ThAg₂Rb₂S₄ in #12, at the lattice parameters of K₂Ag₂ThS₄
functional: mTASK
calculated lowest direct band-gap energy E_dir: 2.756 eV

AgLiB₂S₄ in #82
functional: DD-r²SCANH
calculated lowest direct band-gap energy E_dir: 3.833 eV

BaCF in #12, +1.2% biaxial strain parallel to (001)
functional: DFT-PBEsol
calculated lowest direct band-gap energy E_dir: 3.404 eV

Bi₂Ba₂O₂S₃ in #12
functional: optB86b-vdW
calculated lowest direct band-gap energy E_dir: 1.712 eV

Sn₂Pb₃MgSe₆ in #156
functional: DFT-HSE06
calculated lowest direct band-gap energy E_dir: 0.364 eV

SrSe₃ in #7
functional: r²SCANh+SOC
calculated lowest direct band-gap energy E_dir: 1.400 eV

BaSiO₃ in #166, +1.2% biaxial strain parallel to (112̄0)
functional: HSE12+SOC
calculated lowest direct band-gap energy E_dir: 5.962 eV

Li₂CsSb in #225
functional: DFT (LDA)
calculated lowest direct band-gap energy E_dir: 1.053 eV

Al₃SiCN₃ in #6
functional: RS-DDH
calculated lowest direct band-gap energy E_dir: 5.396 eV

LiK₅O₂Po in #123
functional: r²SCAN+D3(BJ)-ATM
calculated lowest direct band-gap energy E_dir: 1.320 eV

POFCl₂ in #14, under 8 GPa pressure
functional: GW (G₀W₀@HSE06)
calculated lowest direct band-gap energy E_dir: 9.316 eV

Ag2ZnSiS3Se in Cm, on the lattice of Ag2CdSiS3Se
functional: DFT-HSE06
calculated lowest direct band-gap energy E_dir: 1.804 eV

1T-HfSe2 in P-3m1, +4.5% shear strain between [1-100] and [0001]
functional: HSE06+D3
calculated lowest direct band-gap energy E_dir: 2.197 eV
elastic strain energy: 0.902 meV atom⁻¹
shearing stress (τ): 0.229 GPa
observed: unstrained HfSe2 (1T, P-3m1): smallest direct gap 2.02 eV (reflectivity)

Mg3ZnO4 in P-6m2, +1.5% biaxial strain in the (0001) plane, other dimensions held
functional: HLE17
calculated lowest direct band-gap energy E_dir: 3.926 eV

AlPS₃Se in #1, +1.6% biaxial strain parallel to (001)
functional: DFT (LDA)
calculated lowest direct band-gap energy E_dir: 2.045 eV

ordered Si₀.₁₂₅Ge₀.₈₇₅ in #115, under 2 GPa pressure
functional: DD-RSH-CAM
calculated lowest direct band-gap energy E_dir: 0.957 eV

ZnAl2O4 spinel in Fd-3m, -2.25% uniaxial strain along [110]
functional: DFT (LDA)
calculated lowest direct band-gap energy E_dir: 4.189 eV

Al₃In₄As₂P₅ in #160
functional: CAM-B3LYP
calculated lowest direct band-gap energy E_dir: 3.911 eV

TlLi₂PO₄ in #121
functional: DFT-HSE06
calculated lowest direct band-gap energy E_dir: 4.580 eV

Hf₂KN₃ in #164
functional: PBE0-1/3
calculated lowest direct band-gap energy E_dir: 4.957 eV

TiRuAl2 in F-43m, at 12 GPa
functional: DFT-HSE06
calculated lowest direct band-gap energy E_dir: 1.034 eV

Ga3AlN4 in Amm2
functional: LMBJ
calculated lowest direct band-gap energy E_dir: 3.358 eV
observed: Ga3AlN4 (alloy, P63mc): band gap 3.95 eV (film, 106 nm, 300 K, spectroscopic ellipsometry)

wurtzite-kesterite SnZnAg₂S₄
functional: DD-PBE0
calculated lowest direct band-gap energy E_dir: 1.753 eV

WMo₂Se₆ in #8, under 1.5 GPa pressure
functional: rVV10
calculated lowest direct band-gap energy E_dir: 0.970 eV